Computed values

ZrZnGa2 in P4/mmm by PBEsol → phonon-limited resistivity at 300 K along the best direction 8.90 μΩ cm, ratio of the highest to the lowest resistivity by direction 1.60, phonon-limited resistivity at 77 K by Ziman's formula 1.49 μΩ cm, rise of the phonon-limited resistivity with temperature at 300 K 0.365 % per K, Drude lifetime of the electrons at 300 K 16.0 fs, plasma energy in PBEsol 5.49 eV
ordered Sr0.5Ca0.5As in P6_3/mmc by r²SCAN → volume 28.8 Å³/atom
SmSBr in P2_1/c by r2SCAN+rVV10 → volume 27.0 Å³/atom
FeGeSe2 in Aem2 by r²SCAN → formation energy -0.27 eV/atom
Na3Ti2O2(PO4)2F in Fmm2 by r²SCAN → share of the lattice thermal conductivity that is tunnelling between modes at 300 K by the Boltzmann equation in r2SCAN 24 %, ratio of the best direction's lattice thermal conductivity to the worst's at 300 K by the Boltzmann equation in r2SCAN 1.80, lattice thermal conductivity in its worst direction at 300 K by the Boltzmann equation in r2SCAN 1.38 W/(m K), mean width of the phonons, as a share of their frequency, at 300 K by the Boltzmann equation in r2SCAN 3.9 %, lattice thermal conductivity in its best direction at 300 K by the Boltzmann equation in r2SCAN 2.49 W/(m K), free path beyond which half of the heat is carried at 300 K by the Boltzmann equation in r2SCAN 3.5 nm
SbOBr in Ama2 by HSE06 → computed least direct gap 2.85 eV
In2Po in P-3m1 by r2SCAN+rVV10 → density 7.66 g/cm³, energy above competing phases 28 meV/atom, cohesive energy 2.75 eV/atom, states at Fermi level 0.31 per eV per atom
YTaB4 in P6/mmm by r²SCAN → share of sunlight that a flat surface absorbs 45 %, plasmonic quality −ε1/ε2 at 633 nm 0.00, reflectance at 633 nm 54 %, transmittance of daylight through a film 10 nm thick 23 %
InS in C2/m by r2SCAN+rVV10 → density 5.19 g/cm³, energy above competing phases 11 meV/atom, cohesive energy 3.54 eV/atom [experiment: InS (Pnnm): density = 5.18 g/cm³]
ScTiBe2Ge2 in P6_3/mmc by PBEsol → logarithmic mean energy of the phonons that couple 25.5 meV, product of λ and the phonons' mean square energy 324 meV²
CaHfF6 in Fm-3m by DD-r2SCANH with spin-orbit coupling → computed band gap 13.70 eV
CsAgSnF6 in P312 by r²SCAN → volume 21.7 Å³/atom
YAu2Sn in Fm-3m by PBE → density 11.38 g/cm³, energy above competing phases 15 meV/atom, cohesive energy 4.06 eV/atom, states at Fermi level 0.34 per eV per atom
Zn(OH)I in Cc by r2SCAN+rVV10 → hydrostatic piezoelectric coefficient 0.9 pC/N, largest piezoelectric shear coefficient 12.4 pC/N, largest coupling of a shear thickness vibration 2.4 %
CuBeP in P4/nmm by r²SCAN → volume 12.2 Å³/atom
MgBe2Si2 in I4/mmm by r²SCAN → computed band gap 0.00 eV
RbVMoO6 in P1 by HSE06 → volume 15.2 Å³/atom
CdVO2(PO4) in P1 by r²SCAN → computed least direct gap 2.82 eV
inverse trirutile Cr2WO6 by r2SCAN+U → volume 10.4 Å³/atom [experiment: volume = 10.35 Å³/atom (diffraction)]
D023-ZrGa3 by r²SCAN → resistivity at 300 K 12.7 μΩ cm
Na2(NO2)(NO3) in P1 by r2SCAN, of the electrons alone → refractive index 1.451, birefringence 0.186
Rh3Ge in Pm-3m by PET-MAD, harmonic, on a structure that the potential relaxed and DFT didn't → lowest optical phonon at Γ (negative if imaginary) by a learned potential 116 cm⁻¹, highest phonon at Γ without the LO shift by a learned potential 242 cm⁻¹, lowest phonon among the waves that double the cell (negative if imaginary) by a learned potential -103 cm⁻¹, most imaginary phonon (negative, or 0 if there is none) by a learned potential -103 cm⁻¹, top of the phonon spectrum by a learned potential 296 cm⁻¹
ScTiNi2Si2 in P2_1/m by r²SCAN → volume 13.8 Å³/atom
LiMgIrZn in F-43m by r²SCAN → phonon-limited resistivity at 300 K along the best direction in r2SCAN 6.31 μΩ cm, ratio of the highest to the lowest resistivity by direction in r2SCAN 1, phonon-limited resistivity at 77 K by Ziman's formula in r2SCAN 1.10 μΩ cm, rise of the phonon-limited resistivity with temperature at 300 K in r2SCAN 0.36 % per K, Drude lifetime of the electrons at 300 K in r2SCAN 19.1 fs, plasma energy in r2SCAN 6.37 eV